DFT results

ScTaC (P-3m1); DFT-r2SCAN; cell volume per atom: 15.4 A^3/atom
monoclinic Pd<sub>2</sub>Al<sub>5</sub> (C2/c); DFT-r2SCAN; cell volume per atom: 15.9 A^3/atom
orthorhombic Ag<sub>13</sub>Au<sub>3</sub> (Amm2); DFT-r2SCAN; cell volume per atom: 17.3 A^3/atom
cubic Nb<sub>3</sub>Ir (Pm-3n); r2SCAN+rVV10; cell volume per atom: 16.9 A^3/atom; vs measured: volume = 16.92 Å³/atom (diffraction)
trigonal Li<sub>2</sub>B (P-3m1); DFT-r2SCAN; cell volume per atom: 14.6 A^3/atom
monoclinic Ga<sub>10</sub>Si<sub>2</sub>O<sub>19</sub> (Pm); DFT-r2SCAN; cell volume per atom: 12.3 A^3/atom
NiCu2 (P-3m1); r2SCAN+rVV10; cell volume per atom: 10.9 A^3/atom
tetragonal Cu<sub>6</sub>SnWS<sub>8</sub> (P-4m2); DFT-HSE06; cell volume per atom: 19.3 A^3/atom
rhombohedral COS (R3m); r2SCAN+rVV10; cell volume per atom: 20.3 A^3/atom
Mg12Cd4Te15Se (R3m); HSEsol; cell volume per atom: 32.9 A^3/atom
hexagonal LuCo<sub>2</sub> (P6<sub>3</sub>/mmc); DFT-r2SCAN; cell volume per atom: 14.8 A^3/atom; vs measured: LuCo2 (Fd-3m): volume = 15.06 Å³/atom (diffraction)
monoclinic Rb<sub>2</sub>CrS<sub>3</sub> (C2/c); r2SCAN+rVV10; cell volume per atom: 27.0 A^3/atom
tetragonal Ti<sub>3</sub>TaIn<sub>2</sub> (P4/mmm); DFT-r2SCAN; cell volume per atom: 18.6 A^3/atom
NaRh2O4 (Pnma); DFT-PBEsol; cell volume per atom: 10.4 A^3/atom; vs measured: volume = 10.51 Å³/atom (diffraction)
Sr15Ge16RuO48 (I4mm); DFT-r2SCAN; cell volume per atom: 11.0 A^3/atom
tetragonal Nd<sub>5</sub>Ir<sub>2</sub>Bi (I4/mcm); DFT-r2SCAN; cell volume per atom: 28.3 A^3/atom
cubic Ca<sub>6</sub>MoO<sub>8</sub> (Fm-3m); r2SCAN+U; cell volume per atom: 14.2 A^3/atom
HfAu (P4/nmm); DFT-PBEsol; cell volume per atom: 18.8 A^3/atom
triclinic CeHf<sub>7</sub>O<sub>16</sub> (P1); DFT-HSE06; cell volume per atom: 11.4 A^3/atom
orthorhombic La<sub>2</sub>NiSb (Pnma); r2SCAN+rVV10; cell volume per atom: 27.6 A^3/atom
Hg3ZnTe4 (I-42m); HSEsol; cell volume per atom: 32.3 A^3/atom
monoclinic ordered ZnTe<sub>0.5</sub>S<sub>0.5</sub> (Cm); DFT-r2SCAN; cell volume per atom: 23.8 A^3/atom
cubic P<sub>4</sub>O<sub>6</sub> (I-43m); r2SCAN+rVV10; cell volume per atom: 18.1 A^3/atom; vs measured: P4O6 (P21/m): volume = 16.60 Å³/atom (diffraction)
tetragonal Al<sub>2</sub>GeTe (I-42d); DFT-r2SCAN; cell volume per atom: 26.8 A^3/atom